| Compound | Symmetry | Case | measured | Method | Remark | Result |
|---|---|---|---|---|---|---|
| YScAu2Pb2 | P3m1 | - | - | HSE06 | doubtful: it includes the strain energy of another functional's geometry | formation enthalpy -0.64 eV per atom |
| CrTa$_4$NbSi$_6$ | P2/m, No. 10 | - | - | HISS | - | atomic volume 16.6 Å³/atom |
| K2Na2PoS | P4/nmm | - | - | DD-RSH-CAM | - | calculated band gap E$_g$ 2.72 eV |
| Anh-B (Mg$_{14}$Si$_5$O$_{24}$) | - | +1% isotropic strain within the (001) plane | unstrained Mg14Si5O24 (Pbam): volume 9.72 Å³/atom (diffraction) | rigid-ion Morse (force field) | - | atomic volume 10.2 Å³/atom |